DFT results

Q: What does DFT (PBE) give for LaFe2P2 (space group I4/mmm)?
A: The a-axis lattice constant is 3.817 Å, the lattice parameter c is 10.92 Å, the ρ is 6.526 g/cm³, the average nearest-neighbour interatomic distance is 2.392 Å, the shortest center-to-vertex distance in the La coordination polyhedron is 3.154 Å and the maximum distance from La to its first-shell neighbors is 3.330 Å.
Measurements on it find a = 3.838, c = 11.006 Å (295 K).

Q: What does DFT (PBEsol) give for spinel AgIn5S8?
A: The a-axis lattice constant is 10.81 Å, the ρ is 4.930 g/cm³ and the average nearest-neighbour interatomic distance is 2.512 Å.
In experiments on AgIn5S8 (spinel, Fd-3m), the density is 4.85 g/cm³ (directly measured, not X-ray).

Q: What does DFT (PBE) give for HfGeSi2O8 (space group I-4m2)?
A: The a-axis lattice constant is 6.459 Å, the lattice parameter c is 6.042 Å, the ρ is 5.735 g/cm³ and the average nearest-neighbour interatomic distance is 1.718 Å.

Q: What does DFT (PBE) give for ordered Hf0.75Zr0.25O2 (space group P-42m) (+2.4% (001) biaxial strain)?
A: The a-axis lattice constant is 5.224 Å, the lattice parameter c is 5.205 Å, the ρ is 8.822 g/cm³, the average nearest-neighbour interatomic distance is 2.098 Å, the shortest center-to-vertex distance in the Zr coordination polyhedron is 2.102 Å and the maximum distance from Zr to its first-shell neighbors is 2.102 Å.

Task: estimate the PBE+U result for Cd2Cr2MnO8 (space group Cm).
Answer: a-axis lattice constant 12.35 Å, b 6.511 Å, lattice parameter c 8.644 Å and cell angle beta (conventional cell) 91.30 degrees

Q: What does DFT-LDA give for AlGe2TaO6 (space group Fm-3m) (under an applied pressure of 2 GPa)?
A: The a-axis lattice constant is 7.577 Å, the ρ is 6.857 g/cm³, the average nearest-neighbour interatomic distance is 2.020 Å, the shortest center-to-vertex distance in the Ge coordination polyhedron is 2.680 Å, the maximum distance from Ge to its first-shell neighbors is 2.680 Å and the volume change is -0.931 %.

Task: estimate the DFT (PBEsol) result for GeS (space group R3m).
Answer: a-axis lattice constant 3.760 Å, ρ 4.497 g/cm³, average nearest-neighbour interatomic distance 2.556 Å and shortest center-to-vertex distance in the Ge coordination polyhedron 2.556 Å
Experimentally, GeS (amorphous) has a density of 3.31 g/cm³ (freshly precipitated powder).

Q: What does DFT (PBE) give for Mn6RuPtN2 (space group P4/mmm) (remark: doubtful)?
A: The a-axis lattice constant is 3.882 Å, the lattice parameter c is 7.754 Å, the ρ is 9.291 g/cm³, the average nearest-neighbour interatomic distance is 2.091 Å, the shortest center-to-vertex distance in the N coordination polyhedron is 1.931 Å and the maximum distance from N to its first-shell neighbors is 1.946 Å.

Task: estimate the DFT (PBE) result for Ta2VRu3B3 (space group Pmma).
Answer: a-axis lattice constant 10.81 Å, b 3.130 Å and lattice parameter c 6.299 Å

Q: What does r2SCAN meta-GGA give for α′-NaV2O5?
A: The a-axis lattice constant is 3.588 Å, the b is 11.27 Å, the lattice parameter c is 4.819 Å, the ρ is 3.493 g/cm³ and the average nearest-neighbour interatomic distance is 1.813 Å.
In experiments on it, a = 3.61, b = 11.311, c = 4.8 Å (295 K, diffraction, on the paper's own axes). In experiments on NaV2O5 (α', Pmn21), the density is 3.42 g/cm³ (directly measured density).

Q: What does DFT (PBE) give for BaSrTi2S6 (space group P-6m2)?
A: The a-axis lattice constant is 6.717 Å, the lattice parameter c is 5.820 Å, the ρ is 3.747 g/cm³ and the average nearest-neighbour interatomic distance is 2.617 Å.

Task: estimate the r2SCAN+rVV10 result for a sheet of Ge2SeTe.
Answer: a-axis lattice constant 4.034 Å, b 4.350 Å, average nearest-neighbour interatomic distance 2.614 Å, thickness between the outermost atoms 8.753 Å, shortest center-to-vertex distance in the Te coordination polyhedron 2.762 Å and maximum distance from Te to its first-shell neighbors 3.474 Å

Task: estimate the DFT (PBEsol) result for Ba3Al2TiO8 (space group Cm) (-0.5% biaxial strain in the (001) plane).
Answer: a-axis lattice constant 14.20 Å, b 3.806 Å, lattice parameter c 7.903 Å, ρ 5.226 g/cm³, average nearest-neighbour interatomic distance 1.976 Å and shortest center-to-vertex distance in the O coordination polyhedron 1.761 Å

Q: What does rev-vdW-DF2 give for BePb4SSe4 (space group I4mm)?
A: The a-axis lattice constant is 4.268 Å, the lattice parameter c is 29.40 Å, the ρ is 7.352 g/cm³ and the average nearest-neighbour interatomic distance is 2.633 Å.

Task: estimate the DFT (PBE) result for InGaZnO4 (space group R3m) (+1.6% uniaxial deformation along [11-20]).
Answer: a-axis lattice constant 3.358 Å, lattice parameter c 26.03 Å, ρ 6.085 g/cm³, average nearest-neighbour interatomic distance 2.010 Å, shortest center-to-vertex distance in the In coordination polyhedron 2.207 Å and maximum distance from In to its first-shell neighbors 2.234 Å
In experiments on InGaZnO4 (R-3m), the density is 6.1 g/cm³ (single crystal, epitaxial film, X-ray reflectivity).

Q: What does DFT (PBE) give for MoSiC2 (space group P-4m2) (+3% (001) biaxial strain)?
A: The a-axis lattice constant is 3.235 Å, the lattice parameter c is 4.677 Å, the ρ is 5.025 g/cm³, the average nearest-neighbour interatomic distance is 1.971 Å, the shortest center-to-vertex distance in the Mo coordination polyhedron is 2.050 Å and the maximum distance from Mo to its first-shell neighbors is 2.050 Å.